{"compound": "Au2Ag8InSb", "space_group": "C2/m, monoclinic", "system": "at 10 GPa", "method": "HSE12", "volume [Å3/atom]": 17}
{"compound": "Be2Zn", "space_group": "Fd-3m, cubic", "method": "PBEsol", "density of electronic states g(E) within roughly 0.2 eV on either side of the Fermi level [states/eV per atom]": 0.127, "Voigt–Reuss–Hill shear modulus [GPa]": 83.03, "E_VRH [GPa]": 201.8, "c11 [GPa]": 220.0, "c12 [GPa]": 67.11, "c44 [GPa]": 87.75}
{"compound": "BeZn4Se5", "space_group": "I-4, tetragonal", "method": "PBEsol", "volume [Å3/atom]": 21}
{"compound": "SrMgS2O8", "space_group": "R-3, rhombohedral", "system": "-1.5% biaxial strain in the (0001) plane", "method": "PBEsol", "calculated electronic band gap [eV]": 6.2}
{"compound": "hcp ruthenium", "method": "PBEsol", "density of electronic states g(E) within roughly 0.2 eV on either side of the Fermi level [states/eV per atom]": 0.763, "mean magnitude of the group velocity on the Fermi surface [10⁵ m/s]": 6.998, "Voigt–Reuss–Hill shear modulus [GPa]": 214.8, "E_VRH [GPa]": 534.9, "c11 [GPa]": 628.1, "c12 [GPa]": 209.0, "observed": "shear modulus = 172 GPa, Young's modulus = 475.8 GPa (single crystal, Hill average of measured single-crystal constants), C11 = 576.3 GPa, C12 = 188 GPa (hexagonal, single crystal, 298 K)"}
{"compound": "MnAlF5", "space_group": "Immm, orthorhombic", "system": "+2.4% biaxial strain in the (100) plane", "method": "HSE06", "maximum spin magnetic moment on a single atom [Bohr magnetons]": 4.466, "energy relative to the unstrained structure [meV/atom]": 9.614, "average in-plane stress (tensile positive) [GPa]": 4.975, "observed": "unstrained MnAlF5 (phase not stated): ordered moment = 4.05 μB (for Mn, 1.2 K)"}
{"compound": "Ba2La2O2S3", "space_group": "C2/m", "method": "r2SCAN", "volume [Å3/atom]": 26}
{"compound": "YNi2Al", "space_group": "P4/mmm, tetragonal", "method": "PET-OMat-S (machine-learned potential)", "Voigt–Reuss–Hill shear modulus [GPa]": 32.07, "E_VRH [GPa]": 86.90, "c11 [GPa]": 114.8, "c12 [GPa]": 76.82, "c13 [GPa]": 99.06, "c33 [GPa]": 157.2}
{"compound": "dihafnium sulfide", "space_group": "P63/mmc, hexagonal", "method": "GW (G₀W₀@PBEsol)", "remark": "doubtful", "density of electronic states g(E) within roughly 0.2 eV on either side of the Fermi level [states/eV per atom]": 0.389}
{"compound": "AlB2-type niobium diboride", "method": "r2SCAN", "lattice constant a [Å]": 3.101, "c-axis lattice parameter [Å]": 3.325, "ρ_calc [g/cm3]": 6.866, "average nearest-neighbour interatomic distance [Å]": 2.008, "mean nearest-neighbour (NN) distance of niobium for a coordination number of 12 [Å]": 2.443, "observed": "a = 3.1, c = 3.3 Å (hexagonal), density = 6.8 g/cm³ (hexagonal, 298 K)"}
{"compound": "YScAl2N4", "space_group": "R3m", "system": "-0.8% biaxial strain in the (10-10) plane", "method": "r2SCAN", "energy relative to the unstrained structure [meV/atom]": 2.060, "average in-plane stress (tensile positive) [GPa]": -3.697}
{"compound": "CsScO2", "space_group": "P63/mmc, hexagonal", "method": "LDA", "static relative permittivity": 21}
{"compound": "MgCd2Zn2Se5", "space_group": "I-4m2, tetragonal", "method": "LDA", "heat of formation [eV atom⁻¹]": -0.7}
{"compound": "Ga4Al2BP7", "space_group": "R3m, rhombohedral", "method": "PET-OMAD-S (machine-learned potential)", "remark": "without LO-TO splitting", "highest-frequency Γ mode without LO–TO splitting [1/cm]": 709}
{"compound": "Ti2PdAg", "space_group": "P4/mmm, tetragonal", "method": "r2SCAN+SOC", "heat of formation [eV atom⁻¹]": -0.2}
{"compound": "SrY2Al9", "space_group": "R-3m, rhombohedral", "system": "on the lattice of LaY2Al9", "method": "r2SCAN", "density of electronic states g(E) within roughly 0.4 eV on either side of the Fermi level [states/eV per atom]": 0.432}